Computed values

formula, space group, system, method, volume [Å³ per atom], expt.
Au4In7Bi, Amm2, "biaxial ε∥ = +2.4%, (100) plane", DFT (r2SCAN), 25.0, -
As2AlB3N6, P3m1, at 8 GPa, PBE+D3(BJ), 9.6, -
Ba3HfTi2O9, Amm2, -1% uniaxial strain along [001], MACE-MPA-0 (machine-learned potential), 13.7, -
YGa2Al3N6, P3m1, "biaxial ε∥ = +1%, (11-20) plane", PET-OMAD-S (machine-learned potential), 12.0, -
Sn2GeSi, Pmm2, "biaxial ε∥ = +1.5%, (001) plane", PET-MAD-S 1.6 (machine-learned potential), 28.4, -
Zr2Rh, I4/mcm, -, revTPSS, 19.4, -
CoWP, Pnma, +1% uniaxial strain parallel to [010], DFT (PBEsol), 11.9, -
In3Ga2BN6, P3m1, 5 GPa, GFN1-xTB (tight binding), 13.0, -
rock-salt ZrN, Fm-3m, +1% biaxial strain in the (001) plane, DFT-LDA, 11.8, unstrained ZrN (Fm-3m): volume = 11.99 Å³/atom (diffraction)
wurtzite ZnTe, -, -, DFT (PBE), 29.5, volume = 27.59 Å³/atom (diffraction)
InAlBi2, P-4m2, -, revPBE, 37.3, -
In8AsPSb6, Imm2, +1.5% uniaxial strain along [100], DFT (r2SCAN), 33.3, -